LiBr·H2O (Cmcm) by r²SCAN => volume 12.7 Å³ per atom; vs experiment: volume = 12.80 Å³/atom (diffraction)
In1 Lu1 S3 (Cmc2_1) by r²SCAN => volume 25.7 Å³ per atom
Ag3 Nb1 S4 (Pmn2_1) by r²SCAN => volume 23.4 Å³ per atom
Cs2 Nb1 O6 V1 (P2_1/m) by r2SCAN+rVV10 => volume 19.4 Å³ per atom
CuSbS2 (C2/m) by PBE => volume 21.9 Å³ per atom; vs experiment: CuSbS2 (Pnma): volume = 20.69 Å³/atom (diffraction)
Al2 Ga2 Pt3 (R-3m) by r²SCAN => volume 15.7 Å³ per atom
O1 Se1 Sr1 Zn1 (P6_3mc) by r²SCAN => volume 20.7 Å³ per atom
H1 Pb1 Pt3 (Pm-3m) by r2SCAN+rVV10 => volume 14.3 Å³ per atom
Bi1 F1 S1 (R-3m) by r2SCAN+rVV10 => volume 21.7 Å³ per atom
Bi2 O6 Te1 (Cmce) by r²SCAN => volume 13.4 Å³ per atom
Ba2CuSi (Cmcm) by r²SCAN => volume 28.2 Å³ per atom
I1 La2 Os2 (P-6m2) by r²SCAN => volume 29.2 Å³ per atom